First-principles data

In experiments on AlCu (C2/m), the volume is 14.03 Å³/atom (diffraction). Within EAM (force field), AlCu [R-3m] (remark: doubtful: it relaxed to a cell whose proportions differ from the given one's by over 8%) is found to have a cell volume per atom of 14.4 Å3/atom.

As measured, TiB2 (P6/mmm) at ambient pressure has a volume of 8.59 Å³/atom (diffraction). AlB2-type TiB2 [P6/mmm, hexagonal] (3 GPa) was studied in r2SCAN, where its cell volume per atom equals 8.4 Å3/atom.

Within PBE, SiSn [Imm2, orthorhombic] is found to have a cell volume per atom of 29.7 Å3/atom.

Ti3AlB [Pm-3m, cubic] was studied in PBE, where its cell volume per atom equals 15.6 Å3/atom.

Within PBEsol, Sc3AlN4 [R-3m, rhombohedral] is found to have a cell volume per atom of 10.5 Å3/atom.

As measured, SiC (P63mc) has a volume of 10.34 Å³/atom (diffraction). 2H-SiC [P63mc] was studied in PET-MAD-S 1.6 (machine-learned potential), where its cell volume per atom equals 10.4 Å3/atom.

BAlP2 [P3m1, trigonal] was studied in PBEsol, where its cell volume per atom equals 15.8 Å3/atom.

In the lab, KBr (Fm-3m) shows a volume of 35.94 Å³/atom (diffraction). B1 KBr was studied in PBE, where its cell volume per atom equals 37.6 Å3/atom.

InBPSb [R3m] (-1.5% biaxial strain in the (0001) plane) was studied in PBEsol, where its cell volume per atom equals 21.0 Å3/atom.

SnGeO4 [Cmmm] was studied in r2SCAN, where its cell volume per atom equals 10.7 Å3/atom.

CaMg2C3N6 [C2/m, monoclinic] was studied in LDA, where its cell volume per atom equals 11.4 Å3/atom.

GeSiC2 [P-4m2, tetragonal] ((100) biaxial strain, ε = +1%) was studied in PBEsol, where its cell volume per atom equals 11.3 Å3/atom.